Task: estimate the DFT-PBEsol result for the orthorhombic CoNiCu(010) surface (Imm2, No. 44) (5.4-Å-thick slab) (remark: doubtful: it includes the strain energy of another functional's geometry).
Answer: γ_surf 2.85 J/m²

Task: estimate the DFT-PBEsol result for a neutral hydrogen interstitial in trigonal InGa₂SbAs₂ (P3m1, No. 156) (24-atom supercell, elemental reference states).
Answer: formation energy 1.17 eV

Task: estimate the DFT-PBE result for monoclinic Al₂In₂BP₅ (Cm, No. 8).
Answer: electron band mass 0.47 m₀

Task: estimate the PBE+D3(BJ) result for a 2D sheet of 2H-LaBr₂ (1 layer thick).
Answer: formation energy -1.89 eV/atom

Q: What does vdW-DF-cx give for orthorhombic Hf₃SnSi₂Ge₂O₁₆ (Pmm2, No. 25) (remark: doubtful: it includes the strain energy of another functional's geometry)?
A: The mixing enthalpy with respect to Immm Sn₂SiGeO₈ and Immm Hf₂SiGeO₈ is 4.957 meV/atom.

Q: What does DFT (LDA) give for In4Ga4Se6TeS (Amm2)?
A: The density of states N(E) averaged over approximately EF ± 0.4 eV is 0.069 states/eV per atom.

Q: What does DFT-PBE give for rhombohedral NiPt (R-3m, No. 166)?
A: The magnetic moment is 0.52 Bohr magnetons per atom.
In experiments on Ni0.5Pt0.5 (alloy, Fm-3m), the saturation moment per atom is 0.22 μB (average moment per atom).

Task: estimate the DFT-PBEsol result for Ni3AgIn8 (P422) (remark: doubtful: it includes the strain energy of another functional's geometry).
Answer: formation energy -0.10 eV/atom

Q: What does TPSS give for Ba3Cd2Sb4 (C2/m) (remark: doubtful: it includes the strain energy of another functional's geometry)?
A: The formation energy is -0.81 eV/atom.

Q: What does PBE+D3(BJ) give for a sheet of In2GaAlSe6 (Cm) (1 layer)?
A: The mean nearest-neighbour (NN) spacing is 2.495 Å, the geometric thickness (center to center of the outermost atoms) is 3.785 Å, the lattice parameter along the a axis is 3.821 Å and the lattice parameter b is 11.51 Å.

Q: What does DFT (r2SCAN) give for a neutral Sb-on-As antisite (next to 4 In) in InAlAsSb (P3m1) (36-atom cell)?
A: The average nearest-neighbor outward relaxation at the defect site is 0.134 Å and the maximum host-atom displacement is 0.193 Å.

Task: estimate the DFT (r2SCAN) result for HfSnO4 (P21/m) (remark: doubtful: it includes the strain energy of another functional's geometry).
Answer: formation energy -2.73 eV/atom

Task: estimate the DFT-PBEsol result for the orthorhombic VPtNi(010) surface (Imm2, No. 44) (3.7-Å-thick slab) (remark: doubtful: it includes the strain energy of another functional's geometry).
Answer: γ_surf 3.00 J/m²

Task: estimate the PBE+D3(BJ) result for a 2D sheet of tetragonal CdTeMoO₆ (P-42₁m, No. 113) (1 layer thick).
Answer: EA 4.80 eV

Task: estimate the HSE06@PBE result for the (010) surface of M'-YTaO4 (P2/c) (5.4 Å film).
Answer: EA 2.26 eV

Q: What does DFT-PBEsol give for the (010) surface of CaSn (Cmcm) (5.7 Å film)?
A: The work function is 2.55 eV.

Task: estimate the DFT-PBE result for the trigonal Al₂NP(11-20) surface (P3m1, No. 156) (8.7-Å-thick slab).
Answer: EA 3.95 eV

Task: estimate the r2SCAN+rVV10 result for a neutral silicon monovacancy (site 6 of 12) in trigonal ordered Ge₀.₂₅Si₀.₇₅ (P3m1, No. 156) (48-atom supercell) (remark: doubtful).
Answer: total spin moment per cell 0.217 Bohr magnetons and maximum local spin moment 0.030 Bohr magnetons

Task: estimate the DFT-PBEsol result for the (010) surface of Ge2STe (Cm) (8.1 Å film) (remark: doubtful: it includes the strain energy of another functional's geometry).
Answer: γ_surf 0.34 J/m²

Q: What does DFT-PBEsol give for RhCu3 (Cmmm)?
A: The density of states N(E) averaged over approximately EF ± 0.4 eV is 0.670 states/eV per atom.

Task: estimate the HSE06+D3(BJ) result for the monoclinic ordered MgSe₀.₇₅Te₀.₂₅(010) surface (Cm, No. 8) (6.5-Å-thick slab).
Answer: computed smallest valence-to-conduction band gap at the same k-point 3.565 eV

Task: estimate the DFT (r2SCAN) result for the tetragonal V₂CN(110) surface (P4/mmm, No. 123) (10.3-Å-thick slab).
Answer: work function 4.12 eV

Task: estimate the HSE06@PBE result for a 2D sheet of trigonal Hf₂ZrSe₆ (P-31m, No. 162) (1 layer thick).
Answer: ionisation energy 5.91 eV

Task: estimate the hybrid DFT (HSE06) result for the monoclinic ordered AlP₀.₅As₀.₂₅Sb₀.₂₅(010) surface (Cm, No. 8) (10.1-Å-thick slab).
Answer: computed band gap Eg 1.34 eV

Task: estimate the HSE06@PBE result for the Si(001) surface (10.9 Å film with H-terminated surfaces).
Answer: EA 3.52 eV

Q: What does DFT-PBE give for a neutral oxygen monovacancy (next to 2 Al) in tetragonal Pb₂AlNbO₆ (P4/mmm, No. 123) (30-atom supercell) (remark: doubtful)?
A: The total spin moment per cell is 0.372 Bohr magnetons and the maximum local spin moment is 0.018 Bohr magnetons.

Task: estimate the DFT-PBEsol result for Bi substituting for S in AgInSSe (R3m) (1 in 7).
Answer: lattice parameter along the a axis 3.907 Å, c 19.06 Å, ⟨dNN⟩ (dopant site, 6-fold coordination) 2.921 Å and relative change in mean atomic volume 2.942 %

Q: What does DFT-PBE give for a 2D sheet of Al₂GaSe₂S?
A: The formation energy is -0.73 eV/atom.

Q: What does PW91 give for the hexagonal LiFeN(11-20) surface (P6₃mc, No. 186) (8.8-Å-thick slab) (remark: doubtful)?
A: The work function is 3.35 eV.

Q: What does DFT (LDA) give for a (110)-oriented slab of InSb (approx. thickness 9 Å, As instead of the outermost Sb)?
A: The ionisation energy is 4.93 eV.

Task: estimate the DFT-PBE result for the cubic VRuSi(110) surface (F-43m, No. 216) (8.0-Å-thick slab).
Answer: density of states N(E) averaged over approximately EF ± 0.2 eV 1.232 states/eV per atom

Task: estimate the LDA+U result for Fe substituting for Mo in MoSe2 (P63/mmc) (under -3% of biaxial strain in the (0001) plane, 1 in 8).
Answer: maximum local spin moment 2.887 Bohr magnetons